First-principles data

With PBEsol+SOC, we obtain for TiCo4Ga in #216 a calculated energy gap of 0.00 eV. Calculations on Rb4SeS5 in #8 with DD-RSH-CAM yield a calculated energy gap of 3.32 eV. Calculations on HfZrO4 in #115 (under +3% shear between [001] and [110]) with vdW-DF-cx yield a calculated energy gap of 4.14 eV. With r2SCAN+SOC, we obtain for LaPdZnPb2 in #119 a calculated energy gap of 0.00 eV. Calculations on cubic ZrC ((110) plane strained biaxially by -1.5%) with LDA+SOC yield a calculated energy gap of 0.00 eV. With r2SCAN+D3(BJ), we obtain for BeAg2TiO4 in #121 a calculated energy gap of 1.77 eV. Calculations on SrAlGa4 in P6/mmm with r2SCAN meta-GGA yield a calculated energy gap of 0.00 eV. With DFT-LDA, we obtain for HfTiMoNi in #99 a calculated energy gap of 0.00 eV. Calculations on RbCaH2F in P4/mmm with CAM-B3LYP yield a calculated energy gap of 7.40 eV. With r2SCAN meta-GGA, we obtain for Sc2Te in P63mc a calculated energy gap of 0.00 eV. Calculations on B20 NiSi in #198 (uniaxially strained by -2.4% along [001]) with HSE06 hybrid DFT yield a calculated energy gap of 0.00 eV. Measurements on unstrained NiSi (Pnma) find a band gap of 0 eV (metallic, no gap). Calculations on Mg3MoP4 in Pmn21 (+0.5% uniaxial strain along [100]) with GGA-PBEsol yield a calculated energy gap of 0.70 eV. Calculations on Sr4SeS3 in #221 with HSE06 hybrid DFT yield a calculated energy gap of 3.36 eV. With HSE12, we obtain for Hf2ZrS4Se2 in #156 a calculated energy gap of 1.53 eV. Calculations on LuInOSe2 in #129 with HSE06 hybrid DFT yield a calculated energy gap of 1.43 eV. With r2SCAN+SOC, we obtain for CsWBr6 in R-3m (+4.5% biaxial strain in the (0001) plane, other dimensions held) a calculated energy gap of 0.00 eV. Calculations on BaPbSe3 in #12 with GGA-PBEsol yield a calculated energy gap of 0.00 eV. Calculations on hexagonal LiO in P63/mmc (+1.6% biaxial strain in the (10-10) plane, other dimensions held) with GGA-PBEsol yield a calculated energy gap of 2.06 eV. Experiment gives unstrained LiO (P63/mmc) an optical gap of 3.0 eV (powder, 295 K, UV/Vis diffuse reflectance). Calculations on As4Te3SeCl4 in #1 with MN12-SX yield a calculated energy gap of 1.27 eV. With LC-ωPBE, we obtain for Rb2K2OBr2 in #139 a calculated energy gap of 7.38 eV. With PBEsol+DMFT, we obtain for Fe2CoSn in #216 a calculated energy gap of 0.00 eV. Calculations on Cs2LiMoF6 in #225 with PBEsol+DMFT yield a calculated energy gap of 3.14 eV. With HSE03, we obtain for Ni8Sn in #139 ((001) plane strained biaxially by -3%) a calculated energy gap of 0.00 eV. Calculations on VCuNi in #187 with DFT-LDA yield a calculated energy gap of 0.00 eV. With rSCAN, we obtain for β-WO3 in #60 a calculated energy gap of 1.80 eV. In the lab, WO3 (monoclinic I (γ-WO3), P21/c) shows a band gap of 2.79 eV (powder, sheet-like crystals, mainly {002} facets). Calculations on In2Al2N3P in #156 with HSE06 hybrid DFT yield a calculated energy gap of 0.00 eV. Calculations on Sr2Ni3 in Immm with AM05 yield a calculated energy gap of 0.00 eV. With HSE06 hybrid DFT, we obtain for rhombohedral BaTiO3 a calculated energy gap of 3.94 eV. As measured, BaTiO3 (P4mm) has a band gap of 3.3 eV (n-type). Calculations on Zn4Se3Te in #121 with WC+SOC yield a calculated energy gap of 0.84 eV. With r2SCAN+SOC, we obtain for CoZn in #221 a calculated energy gap of 0.00 eV. With GLLB-SC, we obtain for MgCd5Se4Te2 in P31m a calculated energy gap of 1.63 eV. Calculations on Pt3Cd in Pm-3m (on the lattice of Pt3In) with rSCAN yield a calculated energy gap of 0.00 eV.